Calculated properties

Mg2ZnO3 (Immm)
functional: HSE06 hybrid DFT
theoretical Eg: 4.72 eV

4H-SnS2 (#186), biaxially strained by +3% in the (0001) plane
functional: mTASK
theoretical Eg: 1.98 eV
measured: unstrained SnS2 (4-layer polytype, P63mc): band gap = 2.22 eV (optical absorption)

NiAl (#38), using the AgAl cell parameters
functional: HSE06 hybrid DFT
theoretical Eg: 0.00 eV
measured: unstrained NiAl (CsCl structure, Pm-3m): band gap = 0 eV (metallic, no gap)

LuYO4 (#8)
functional: vdW-DF-cx
theoretical Eg: 3.67 eV